Calculated properties

Q: What does rSCAN give for ZrTiVN3 (space group P-3m1) (P-3m1 order with 0% unlike pairs) (remark: doubtful: it includes the strain energy of another functional's geometry)?
A: The enthalpy of formation is -1.65 eV per atom.

Q: What does BLYP give for Ru4CuAl5 (space group P4/mmm, #123) (+3% uniaxial deformation along [100])?
A: The computed band gap is 0.00 eV.

Task: estimate the DFT (PBEsol) result for CuAu-ordered CuGaS2.
Answer: θD^el 358.5 K
In experiments on CuGaS2 (I-42d), the Debye temperature is 356 K (T to 0 K limit).

Task: estimate the r2SCAN meta-GGA result for NaLiNb2Te4 (space group P-3m1, #164).
Answer: θD^el 265.9 K

Task: estimate the PET-OMat-S (machine-learned potential) result for Rb2SnCl4 (space group C2/m, #12) (remark: doubtful: it relaxed to a cell whose proportions differ from the given one's by over 8%).
Answer: incompressibility 10 GPa

Task: estimate the HSE06 hybrid DFT result for Ba4AgAu2Bi (space group R-3m).
Answer: N(E) within ~0.4 eV of EF 0.494 states/eV per atom

Q: What does r2SCAN meta-GGA give for AlGa3N4 (space group Pmm2)?
A: The cell volume per atom is 11.2 Å3/atom.

Q: What does r2SCAN meta-GGA give for SnGe3Se3Te (space group Amm2, #38) (+2% (100) biaxial strain)?
A: The strong optical absorption onset E_onset at 10 μm⁻¹ is 1.031 eV, the spectral reflectance at 589 nm is 63.75 %, the 589 nm refractive index is 4.680, the 589 nm extinction coefficient is 4.403, the 193 nm refractive index is 1.075 and the 193 nm extinction coefficient is 1.997.

Task: estimate the DFT (PBEsol) result for ZrAuSn (space group P6_3mc, #186).
Answer: enthalpy of formation -0.53 eV per atom

Q: What does PBE0-1/3 give for BaAl2ZrO6 (space group R32, #155)?
A: The computed minimum vertical band gap is 6.134 eV.

Task: estimate the DFT-LDA result for Rb2CoF4 (space group I4/mmm, #139) (spin-unpolarized).
Answer: N(E) within ~0.4 eV of EF 0.790 states/eV per atom

Q: What does HSE06 hybrid DFT give for CoNiAl2 (space group P21/m)?
A: The computed band gap is 0.00 eV.

Task: estimate the r2SCAN meta-GGA result for Fr3Rb2AgSbP (space group R3m, #160).
Answer: CBM effective mass 0.17 m0

Q: What does r2SCAN meta-GGA give for CaLaSe2 (space group P4/mmm, #123) (-0.75% (001) biaxial strain)?
A: The N(E) within ~0.2 eV of EF is 0.341 states/eV per atom, the ⟨vF⟩ is 7.117 10⁵ m/s, the elastic strain energy is 1.607 meV per atom and the mean biaxial stress (tension positive) is -1.287 GPa.

Task: estimate the PBEsol+SOC result for NiAs-type ScTe (space group P63/mmc) (-2.4% uniaxial strain along [11-20], other dimensions held) (remark: doubtful).
Answer: ⟨vF⟩ 2.970 10⁵ m/s

Q: What does DFT (PBEsol) give for YbBi2O4I (space group P4/mmm, #123) (remark: doubtful: two programs disagree under PBEsol)?
A: The N(E) within ~0.2 eV of EF is 0.447 states/eV per atom.

Q: What does r2SCAN meta-GGA give for CsMnRuO6 (space group P-31m) (remark: doubtful)?
A: The magnetization M is 0.23 μ_B/atom.

Task: estimate the PBEsol+DMFT result for Fe2Pt3Ni3 (space group Cm).
Answer: largest lasting magnetic moment of any d shell in the paramagnetic regime 2.556 Bohr magnetons and largest instantaneous d-shell magnetic moment 2.791 Bohr magnetons

Task: estimate the DFT (PBEsol) result for Zr6CuBi2 (space group P-62m, #189).
Answer: N(E) within ~0.2 eV of EF 0.825 states/eV per atom

Task: estimate the GFN1-xTB (tight binding) result for WC-type ZrSe.
Answer: incompressibility 50 GPa

Task: estimate the BEEF-vdW result for Ti8CoZn3 (space group P4/mmm, #123) (under +1.5% shear between [110] and [001]).
Answer: magnetization M 0.02 μ_B/atom

Q: What does rVV10 give for C10H10O4Te2 (space group P-1, #2) (under 1.5 GPa pressure) (remark: doubtful: the cell isn't fully relaxed)?
A: The harmonic mean of the directional hole effective masses is 0.963 m0.

Task: estimate the DFT (PBEsol) result for Cr3FeCo4 (space group I4/mmm, #139) (-3% (001) biaxial strain) (remark: doubtful).
Answer: N(E) within ~0.4 eV of EF 1.134 states/eV per atom, highest spin moment of any atom 1.009 Bohr magnetons, elastic strain energy 23.33 meV per atom and mean biaxial stress (tension positive) -12.04 GPa

Task: estimate the DFT-LDA result for α-CO (space group P213) (at 2 GPa).
Answer: computed band gap 5.20 eV

Q: What does PET-MAD-S 1.6 (machine-learned potential) give for TaV7 (space group I4/mmm) (at 8 GPa)?
A: The cell volume per atom is 13.4 Å3/atom.

Q: What does HSE06 hybrid DFT give for Ga2SbAs (space group Imm2, #44) (remark: doubtful: a label or description may not fit the structure that was computed)?
A: The computed band gap is 0.18 eV.
In experiments on GaAs0.5Sb0.5 (alloy, F-43m), the band gap is 0.81 eV.

Q: What does HISS give for PtV2Ge4 (space group R-3m, #166)?
A: The N(E) within ~0.2 eV of EF is 0.204 states/eV per atom, the degree of spin polarisation around EF is 2.68 % and the highest spin moment of any atom is 2.443 Bohr magnetons.

Q: What does DFT (PBEsol) give for In3N2Sb (space group P31m, #157) (+1% uniaxial deformation along [0001])?
A: The cell volume per atom is 20.7 Å3/atom.

Task: estimate the SevenNet-l3i5+D3(BJ) (machine-learned potential) result for BaAgLiSe2 (space group Cmme).
Answer: enthalpy of formation -1.16 eV per atom

Task: estimate the PET-MAD-S 1.6 (machine-learned potential) result for Na2TiF6 (space group P-31m).
Answer: Voigt–Reuss–Hill shear modulus 25.84 GPa, VRH Young's modulus 66.18 GPa, elastic tensor component C11 73.88 GPa, elastic tensor component C12 30.18 GPa, elastic tensor component C13 40.36 GPa and elastic tensor component C33 87.87 GPa

Q: What does LDA+U give for HoCo3B2 (space group P6/mmm, #191)?
A: The cell volume per atom is 10.2 Å3/atom.
In the lab, it shows a volume of 10.99 Å³/atom (diffraction).

Q: What does DFT (PBEsol) give for Bi3SbO2S4 (space group Cm, #8)?
A: The harmonic mean of the directional hole effective masses is 1.890 m0.